Simulation summary

crystal & space group & theory & remark & result & experiment \\
\hline
Au1 Ga1 P4 & C2221, orthorhombic & DFT (r2SCAN) & - & theoretical least direct gap 0.63 eV & - \\
As1 O6 Sb3 & P-1, triclinic & hybrid DFT (HSE06) & - & theoretical least direct gap 3.33 eV & - \\
B3 Ca1 F1 O5 & P21, monoclinic & DFT (r2SCAN) & - & theoretical least direct gap 6.03 eV & - \\
Lu1 Mg2 O6 Ta1 & R3, rhombohedral & hybrid DFT (HSE06) & - & theoretical least direct gap 6.30 eV; density 7.25 g/cm³; energy above competing phases 35 meV/atom & - \\
Ga5 O12 Pr3 & Pmc21, orthorhombic & hybrid DFT (HSE06) & 4f levels left out & theoretical least direct gap 3.92 eV; theoretical band gap with spin-orbit coupling 3.85 eV & - \\
Ba1 Ge1 Hf1 O6 Sr1 & Pmmm, orthorhombic & hybrid DFT (HSE06) & - & theoretical least direct gap 5.22 eV & - \\
Ca1 S2 Sn1 & R-3m, rhombohedral & r2SCAN+rVV10 & - & theoretical least direct gap 1.49 eV & - \\
Al1 O3 Ti1 & Pnma, orthorhombic & r2SCAN+U & - & theoretical least direct gap 1.54 eV & - \\
Ba3 O1 Si1 & R-3c, rhombohedral & hybrid DFT (HSE06) & - & theoretical least direct gap 0.45 eV; density 4.93 g/cm³ & - \\
Ga1 In1 Mg1 Te4 & I-4, tetragonal & r2SCAN+rVV10 & - & theoretical least direct gap 1.08 eV & - \\
Na2 O4 Ti1 Zn1 & P2/c, monoclinic & DFT (r2SCAN) & - & theoretical least direct gap 3.34 eV & - \\
Ba1 F6 Lu1 Na1 & I-4, tetragonal & hybrid DFT (HSE06) & - & theoretical least direct gap 8.79 eV & - \\
Cs2Ag3I7 & Pm & hybrid DFT (HSE06) & - & theoretical least direct gap 1.75 eV & - \\
sodium stannite (Na2SnO2) & P21/c, monoclinic & hybrid DFT (HSE06) & - & theoretical least direct gap 2.47 eV & - \\
Rb2GeSe3 & C2/m & hybrid DFT (HSE06) & - & theoretical least direct gap 2.57 eV & - \\
Br1 F2 I1 Ra2 & P21/m, monoclinic & hybrid DFT (HSE06) & - & theoretical least direct gap 5.35 eV & - \\
CaAg2Cl4 & Cmmm & hybrid DFT (HSE06) & - & theoretical least direct gap 2.91 eV & - \\
F6 Hg2 Sn1 & P-1, triclinic & hybrid DFT (HSE06) & - & theoretical least direct gap 3.84 eV & - \\
F3 Li2 Na1 & P-62m, hexagonal & hybrid DFT (HSE06) & - & theoretical least direct gap 8.36 eV & - \\
Au1 K1 Te1 & Cmcm, orthorhombic & hybrid DFT (HSE06) & - & theoretical least direct gap 1.79 eV & - \\
H1 O1 Sc1 & P21/c, monoclinic & hybrid DFT (HSE06) & - & theoretical least direct gap 4.81 eV & - \\
ordered K0.5Li0.5I & P63/mmc, hexagonal & hybrid DFT (HSE06) & - & theoretical least direct gap 4.82 eV & - \\
Cl4 Rb2 Sn1 & C2/m, monoclinic & hybrid DFT (HSE06) & - & theoretical least direct gap 3.70 eV; theoretical band gap with spin-orbit coupling 3.35 eV & - \\
BaGeF6 & R-3m & hybrid DFT (HSE06) & - & theoretical least direct gap 8.56 eV & - \\
barium iodate (Ba(IO3)2) & R3, rhombohedral & hybrid DFT (HSE06) & - & theoretical least direct gap 3.76 eV & - \\
LiHg2TaF8 & C2/c & hybrid DFT (HSE06) & - & theoretical least direct gap 4.95 eV; theoretical band gap with spin-orbit coupling 4.97 eV; density 5.70 g/cm³; energy above competing phases 29 meV/atom & - \\
Mg2 N3 Sb1 & Cmcm, orthorhombic & r2SCAN+rVV10 & - & theoretical least direct gap 1.77 eV & - \\
Pb2(BO3)I & P321 & hybrid DFT (HSE06) & - & theoretical least direct gap 4.05 eV & - \\
Sm2Bi2Si3O12 & I213 & hybrid DFT (HSE06) & 4f levels left out & theoretical least direct gap 5.76 eV & - \\
cadmium metagermanate (CdGeO3) & R-3c, rhombohedral & hybrid DFT (HSE06) & - & theoretical least direct gap 2.93 eV & - \\
GST (Ge2Sb2Te5) & R-3m, rhombohedral & r2SCAN+rVV10 & - & theoretical least direct gap 0.43 eV & Ge2Sb2Te5 (alloy, P-3m1): optical gap = 0.5 eV (optical absorption edge) \\
Ge2 O6 Sn1 & C2/m, monoclinic & hybrid DFT (HSE06) & - & theoretical least direct gap 3.89 eV; density 6.13 g/cm³; energy above competing phases 81 meV/atom & - \\